1. Sc4ZrCd5 in P4/mmm, on the lattice of Sc4ZrZn5: HSE12s density of states within about 0.2 eV of the Fermi level 0.593 states/eV per atom
2. Fe3Pt2PdNi2 in Pmmm: DFT (PBEsol) lattice constant a 3.655 Å, lattice constant b 3.722 Å, lattice constant c 7.408 Å, density 12.88 g/cm³, mean distance to the nearest neighbour 2.567 Å
3. MnCr6Ga6 in Immm: DFT (PBEsol) volume 13.8 Å³/atom
4. FePd4Si2 in R-3m: PET-OMat-S (machine-learned potential) elastic constant C44 31.75 GPa, Poisson's ratio (Hill average) 0.436, longitudinal speed of sound in a polycrystal 4.531 km/s, transverse speed of sound in a polycrystal 1.528 km/s, elastic Debye temperature 211.6 K
5. PdAgCuS4 in Imma, under an applied pressure of 3 GPa: DFT (r2SCAN) volume 18.0 Å³/atom
6. LaAlF6 in Fm-3m, +2% [110] uniaxial strain: rSCAN volume 17.6 Å³/atom
7. Ir4HgGa3 in P4/mmm: SCAN+rVV10 volume 14.3 Å³/atom
8. Ag2CuSn in Fm-3m: SevenNet-0 (machine-learned potential) formation energy 0.09 eV/atom
9. Sc3Zr2Co2 in C2/m, under an applied pressure of 4 GPa: DFT (r2SCAN) volume 18.7 Å³/atom
10. W2Mo2Se3Te5 in Cm, under an applied pressure of 2 GPa: r2SCAN+rVV10 hole mass (harmonic mean over directions) 1.103 m_e
11. CuAg3V4O12 in Immm, +1.5% (001) biaxial strain: DFT (PBEsol) longest distance from Cu to its first shell of neighbours 2.015 Å, strain normal to the (001) plane -1.285 %
12. Mg4ZnSeTe4 in I-4m2: PET-OMAD-S (machine-learned potential) shear modulus (Hill average) 12.71 GPa, Young's modulus (Hill average) 34.36 GPa, elastic constant C11 60.67 GPa, elastic constant C12 22.37 GPa, elastic constant C13 33.10 GPa, elastic constant C33 48.59 GPa
13. Ta4Mo3 in P6/mmm: DFT (r2SCAN) density 13.77 g/cm³, mean distance to the nearest neighbour 2.691 Å, lattice constant a 5.143 Å, lattice constant c 5.328 Å, mean distance from the Mo site to its 4 nearest neighbours 2.571 Å
14. V2IrNi2Si4 in P3m1, -2% [0001] uniaxial strain: DFT (PBEsol) lattice constant a 3.854 Å, lattice constant c 9.785 Å, density 6.909 g/cm³, mean distance to the nearest neighbour 2.348 Å, shortest distance from Ni to its first shell of neighbours 2.308 Å, longest distance from Ni to its first shell of neighbours 2.388 Å
15. TlGaO2 in Ima2: hybrid DFT (HSE06) theoretical band gap 3.36 eV
16. CsPbGeO3F in P-6m2: DFT (r2SCAN) hole mass (harmonic mean over directions) 1.031 m_e
17. Mg2Ga2O5 in P63/mmc: SCAN (remark: doubtful) hole mass (harmonic mean over directions) 3.068 m_e
18. TaNi3 in Pm-3m: DFT (PBEsol) density of states within about 0.2 eV of the Fermi level 1.978 states/eV per atom, mean Fermi velocity 1.402 10⁵ m/s, shear modulus (Hill average) 9.25 GPa, Young's modulus (Hill average) 27.39 GPa, elastic constant C11 275.6 GPa, elastic constant C12 218.6 GPa
19. Hf12Te3S in P1, +2.4% biaxial strain in the (001) plane: DFT (r2SCAN) density of states within about 0.4 eV of the Fermi level 0.615 states/eV per atom, mean in-plane stress, positive in tension 5.034 GPa
20. Hf2VS2Se4 in P-3m1, -1.6% uniaxial strain along [0001]: r2SCAN+D3(BJ) net magnetic moment 0.12 μB/atom
21. UO2Br in Cmcm, +1.6% [100] uniaxial strain: HSE06+D3(BJ) volume 20.3 Å³/atom; vs measured: unstrained UO2Br (Cmcm): volume 20.63 Å³/atom (diffraction)
22. CrFePt6 in P4/mmm: rMS-RPBEl density of states within about 0.2 eV of the Fermi level 1.060 states/eV per atom, spin polarisation near the Fermi level 37.00 %, largest spin moment on one atom 3.445 μB
23. Ba2CuP2 in Cmc21, +3% [100]/[001] shear strain: optB88-vdW density of states within about 0.2 eV of the Fermi level 0.615 states/eV per atom
24. Hf4S5Te3 in P3m1: DFT (LDA) density of states within about 0.4 eV of the Fermi level 0.248 states/eV per atom
25. Ti3Ga in I4/mmm, +2% (001) biaxial strain: DFT (LDA) density of states within about 0.2 eV of the Fermi level 1.022 states/eV per atom, mean Fermi velocity 2.344 10⁵ m/s
26. zinc thiogallate in P-3m1: r2SCAN+rVV10 theoretical band gap 0.97 eV
27. Hf2VMoN2 in Amm2: DFT (r2SCAN) formation energy -1.00 eV/atom
28. CaNiSi2 in Cmmm: DFT (r2SCAN) density of states within about 0.2 eV of the Fermi level 0.361 states/eV per atom, shear modulus (Hill average) 72.27 GPa, Young's modulus (Hill average) 175.4 GPa, energy relative to the Cmcm structure 34.15 meV/atom, Poisson's ratio (Hill average) 0.214, longitudinal speed of sound in a polycrystal 7.181 km/s
29. orthorhombic silicon disulfide, -3% (010) biaxial strain: r2SCAN+D3(BJ) theoretical band gap 3.06 eV
30. NbPt2Al in Fm-3m: BLYP density of states within about 0.2 eV of the Fermi level 0.787 states/eV per atom, mean Fermi velocity 4.323 10⁵ m/s
31. C18H14O2Se2 in P-1: HSE06+D3(BJ) (remark: doubtful) mean electron effective mass 1.16 m_e
32. WAlO4 in C2/m, +1.2% (001) biaxial strain: r2SCAN0 theoretical smallest direct gap 3.348 eV